formula	space group	system	method	remark	result	measured
rutile TiO2 with 4 Ti replaced by Al and 2 oxygen vacancies in a supercell of 8 formula units	-	space group P1, lowest-energy configuration sampled, fully relaxed at zero pressure, a ≤ b in the parent rutile frame	PBEsol	not checked against measurements; the rutile cell is probably only metastable	a-axis length 4.494 Å; b lattice parameter 4.522 Å; c lattice parameter 2.938 Å; formula-unit volume 29.85 Å³; greatest deviation of any interaxial angle from 90° 0.6 deg	-
rock salt-type GaN:Mg,Si (12.5% Mg, 12.5% Si, relative to all cations)	-	fully relaxed, single Ga36Mg6Si6N48 SQS	r2SCAN+rVV10	not checked against measurements	cell length a 4.188 Å	-
polar o-HfO2 with 6.25% of the cations replaced by Ca and 3.12% of the O sites left vacant as compensation	-	(111) film, equibiaxial strain -2%, one SQS realization, cell contents Hf30Ca2O62	r2SCAN	not checked against measurements	cell length a 5.211 Å; unit-cell parameter b 5.000 Å; c-axis lattice constant 5.074 Å	-
wurtzite Ga0.75Sc0.25N with La on 12.5% of the cation sites	-	stress-free, one quasi-random Ga30Sc12La6N48 cell	HSE06	not checked against measurements	cell length a 3.387 Å; c-axis lattice constant 5.281 Å	-
In-doped rutile TiO2 with 2 In replacing Ti and 2 interstitial Li per 8 formula units	-	space group C2, lowest-energy configuration sampled, fully relaxed at zero pressure, a ≤ b in the parent rutile frame	r2SCAN+rVV10	not checked against measurements	a-axis length 4.779 Å; b lattice parameter 4.843 Å; c lattice parameter 3.007 Å; formula-unit volume 34.74 Å³; greatest deviation of any interaxial angle from 90° 3.4 deg	-
Ruddlesden-Popper form of Ba3Ti2O7	-	stress-free, space group Fmm2, the ideal Ruddlesden-Popper cell's axes a ≤ b	LDA	this method missed its lab check	a-axis length 3.947 Å; b lattice parameter 3.947 Å; c lattice parameter 20.956 Å; formula-unit volume 163.25 Å³	-
rock salt-type AlN:Ca,Ta (33.3% Ca, 16.7% Ta, relative to all cations)	-	fully relaxed, single Al24Ca16Ta8N48 SQS	r2SCAN	not checked against measurements	cell length a 4.501 Å	-
alpha-Ga2O3	R-3c	-	HSE06 (as a correction to r2SCAN forces)	-	cell length a 4.986 Å; c lattice constant 13.454 Å	a = 4.982, c = 13.433 Å (powder)
wurtzite AlN with Mg on 8.33% of the cation sites and Zr on 8.33% of the cation sites	-	(0001) film at +3% biaxial strain, one quasi-random Al40Mg4Zr4N48 cell	PBEsol	not checked against measurements	cell length a 3.278 Å; c-axis lattice constant 4.864 Å	-
planar-constrained hexagonal h-Al0.83Sc0.17N with 16.7% of the cations replaced by Gd	-	fully relaxed, single Al32Sc8Gd8N48 SQS	r2SCAN	not checked against measurements	cell length a 3.483 Å; c-axis lattice constant 4.476 Å	-
wurtzite AlN with Mg on 6.25% of the cation sites and compensating vacancies on 2.08% of the N sites	-	stress-free, one quasi-random Al45Mg3N47 cell	r2SCAN+rVV10	not checked against measurements	cell length a 3.129 Å; c-axis lattice constant 4.988 Å	-
polar o-Hf0.5Zr0.5O2 with 6.25% of the cations replaced by Lu and 1.56% of the O sites left vacant as compensation	-	(001) film, equibiaxial strain -2%, one SQS realization, cell contents Hf15Zr15Lu2O63	r2SCAN	not checked against measurements	cell length a 5.166 Å; unit-cell parameter b 4.960 Å; c-axis lattice constant 5.168 Å	-